* rhombohedral Co3Y [R-3m, no. 166]: vdW-DF-cx density of states within about 0.4 eV of the Fermi level 1.373 states/eV per atom, spin polarisation near the Fermi level -53.78 %, largest spin moment on one atom 1.382 μB; vs experiment: ordered moment = 0.8 μB (single crystal, for Co, polarised neutron diffraction)
* rhombohedral Ni5PdSe2Te6 [R3m, no. 160], P = 2 GPa: r2SCAN volume 21 Å³/atom
* orthorhombic Al2CoNi [Amm2, no. 38]: RPA@r2SCAN (remark: doubtful: it includes the strain energy of another functional's geometry) energy of formation -0.3 eV/atom
* monoclinic B3GaNP3 [Pm, no. 6]: PBEsol reflectance at 589 nm 28.29 %, refractive index at 589 nm 3.246, extinction coefficient at 589 nm 0.278, refractive index at 193 nm 2.530, extinction coefficient at 193 nm 3.155
* Fr3KBr4 [Cmmm], -1.5% uniaxial strain along [010]: rSCAN (remark: doubtful) hole mass (harmonic mean over directions) 1.347 m_e
* tetragonal AgCrKO4 [I-4, no. 82]: HSE06 mean electron mass 1.48 m_e
* triclinic Co2HfSc2Zr2 [P1, no. 1]: vdW-DF2 calculated band gap 0.0 eV
* cubic Ca3HgO [Pm-3m, no. 221]: optB86b-vdW (remark: without LO-TO splitting) top optical phonon 280 cm-1
* tetragonal Al2Co3 [P4/mmm, no. 123]: LDA density of states within about 0.2 eV of the Fermi level 0.755 states/eV per atom, spin polarisation near the Fermi level -32.86 %, largest spin moment on one atom 1.727 μB
* rhombohedral C2MgNiO6 [R-3, no. 148]: r2SCAN density 3.715 g/cm³, mean distance to the nearest neighbour 1.447 Å, lattice constant a 4.617 Å, lattice constant c 14.74 Å, mean distance from the Ni site to its 6 nearest neighbours 2.074 Å
* cubic AsLi3O4 [P-43n, no. 218], +3% (001) biaxial strain: rMGGAC mean electron mass 0.58 m_e
* monoclinic As5Bi3Te6 [Pm, no. 6], -1% (001) biaxial strain: MACE-MPA-0+D3(BJ) (machine-learned potential) volume 28 Å³/atom
* cubic ordered Zr0.75Ti0.25Se2 [P-43m, no. 215]: HSE12 calculated smallest direct gap 1.345 eV
* orthorhombic Cd5Cu [Cmmm, no. 65]: WC (remark: doubtful: the k-mesh, or the interpolation on it, may be too coarse) density of states within about 0.2 eV of the Fermi level 0.364 states/eV per atom
* monoclinic ordered KTa0.5Nb0.5O3 [Cm, no. 8], uniaxial strain ∥ [001]: -1%: r2SCAN (remark: without LO-TO splitting) top optical phonon 847 cm-1
* monoclinic C3HfNTa4 [Cm, no. 8]: MVS calculated band gap 0.0 eV
* rhombohedral Se2Sn [R-3m, no. 166], uniaxial strain ∥ [11-20]: +1%: r2SCAN+D3(BJ) energy relative to the unstrained cell 0.787 meV/atom, uniaxial stress, positive in tension 0.956 GPa
* tetragonal Ga3LaNi [I4mm, no. 107]: PBEsol+DMFT largest lasting moment of a d shell in the paramagnet 0.027 μB, largest instantaneous moment of a d shell 0.984 μB, mass enhancement of the quasiparticles 1.091
* monoclinic AgNiPt2Si4 [Pm, no. 6]: PBEsol energy of formation -0.4 eV/atom
* Cs2AgSnBr5Cl [I4mm]: PET-OMAD-S (machine-learned potential) bulk modulus 28 GPa
* rhombohedral CoNi2RuSi8 [R-3m, no. 166]: HSE06 calculated band gap 0.0 eV
* tetragonal AsLa2O8P [I-4, no. 82]: r2SCAN volume 13 Å³/atom
* GdCoIn5 [P4/mmm]: PBEsol elastic constant C13 48.71 GPa, elastic constant C33 135.8 GPa, elastic constant C44 37.96 GPa, largest spin moment on one atom 6.998 μB, Poisson's ratio (Hill average) 0.268, longitudinal speed of sound in a polycrystal 3.916 km/s
* trigonal AgF6KPt [P312, no. 149]: PET-OMat-S (machine-learned potential) volume 19 Å³/atom
* cubic CuTi [Pm-3m, no. 221], lattice parameters set to CuHf values: r2SCAN density of states within about 0.2 eV of the Fermi level 0.653 states/eV per atom, mean Fermi velocity 3.526 10⁵ m/s, spin polarisation near the Fermi level -5.26 %, shear modulus (Hill average) 31.13 GPa, Young's modulus (Hill average) 81.09 GPa, elastic constant C11 90.25 GPa; vs experiment: unstrained CuTi (amorphous): Young's modulus = 96.7 GPa (293 K)
* triclinic C12H11Cl3CoN6 [P-1, no. 2]: r2SCAN+D3(BJ) volume 12 Å³/atom; vs experiment: volume = 11.87 Å³/atom (100 K, diffraction)
* monoclinic Ni8Sn3 [C2/m, no. 12]: HSE06 calculated band gap 0.0 eV
* orthorhombic ordered Ge0.5Si0.5O2 [Cmmm, no. 65], lattice parameters set to SnSiO4 values: GW (G₀W₀@r2SCAN) calculated smallest direct gap 3.691 eV
* monoclinic Mn2S4Ti [Cm, no. 8], +1.6% (001) biaxial strain: r2SCAN lattice constant a 13.38 Å, lattice constant b 3.595 Å, lattice constant c 6.242 Å, density 3.576 g/cm³, mean distance to the nearest neighbour 2.452 Å, shortest distance from S to its first shell of neighbours 2.413 Å
* tetragonal CdNi5P [P4/mmm, no. 123]: HSE12s+SOC density of states within about 0.2 eV of the Fermi level 0.352 states/eV per atom
* MgLa2TaO6 [R-3]: PET-OMat-S (machine-learned potential) bulk modulus 150 GPa
* In4AlP4Sb [Imm2], at 4 GPa: PBEsol median energy of the optical transitions 3.978 eV